First-principles data

With LDA, we obtain for Mn3Fe2Ni5 [P4/mmm, no. 123] ((001)-plane biaxial strain: +1.5%, cell clamped out of plane) a net magnetic moment of 2.0 μB per atom.
With PBE, we obtain for gadolinium orthoferrite [Pm-3m, no. 221] (under 20 GPa) a net magnetic moment of 1.9 μB per atom. In experiments on GdFeO3 (orthoferrite, Pnma) at ambient pressure, the saturation moment per atom is 0.0098 μB (in a saturating field, weak ferromagnetic moment of canted antiferromagnet).
Calculations on Fe2CTe [Pmc2_1, no. 26] with PBE yield a net magnetic moment of 0.3 μB per atom.
Calculations on nickel [Fm-3m, no. 225] (AFM, alternating (001) planes) with PBEsol yield a net magnetic moment of 0.0 μB per atom. In experiments on Ni (Fm-3m), the saturation moment per atom is 0.606 μB (at absolute zero).
With PBEsol, we obtain for HfNbTi2O8 [C222, no. 21] a net magnetic moment of 0.0 μB per atom.
Calculations on Gd2Au2GaBi [P-6m2, no. 187] with PBEsol yield a net magnetic moment of 2.4 μB per atom.
Calculations on Co2Ru2O7 [Fd-3m, no. 227] with PBE+U yield a net magnetic moment of 0.3 μB per atom.
Calculations on Ca3Ru2NiO9 [Cmcm, no. 63] with PBE+U yield a net magnetic moment of 0.0 μB per atom.
With LDA, we obtain for a 2D slab of Cr4S3OBr4 a net magnetic moment of 1.0 μB per atom.
With TPSS, we obtain for Mn2CoPt [P4/mmm, no. 123] (lattice fixed to that of Mn2CoNi) a net magnetic moment of 2.2 μB per atom.
Calculations on MoReS2Se2 [P-6m2, no. 187] with PBE+D3(BJ) yield a net magnetic moment of 0.1 μB per atom.
Calculations on Li3Co2NiO6 [C2/m, no. 12] ((001)-plane biaxial strain: +1.6%, cell clamped out of plane) with PBEsol yield a net magnetic moment of 0.1 μB per atom.
With HSE06, we obtain for Mn2OTe [P3m1, no. 156] a net magnetic moment of 2.3 μB per atom.
With WC, we obtain for cobalt fluoride [P4_2/mnm, no. 136] (strained +6.75% in shear between [100] and [001]) a net magnetic moment of 1.0 μB per atom.
Calculations on GaNi2Cu [Fm-3m, no. 225] (lattice fixed to that of TiNi2Cu) with PBEsol yield a net magnetic moment of 0.0 μB per atom.
Calculations on L10 NiFe [P4/mmm, no. 123] (under 15 GPa) with PBEsol yield a net magnetic moment of 1.5 μB per atom. In experiments on NiFe (alloy, Fm-3m) at ambient pressure, the saturation moment per atom is 1.64 μB (magnetic induction).